First-principles data

## CaSc2O4 in Cmcm
HSEsol results
atomic volume: 11.5 Å^3/atom
lab value: CaSc2O4 (Pnma): volume = 11.80 Å³/atom (diffraction)

## La9Co2Pb3 in P-3m1, no. 164
DFT (r2SCAN) results
atomic volume: 31.1 Å^3/atom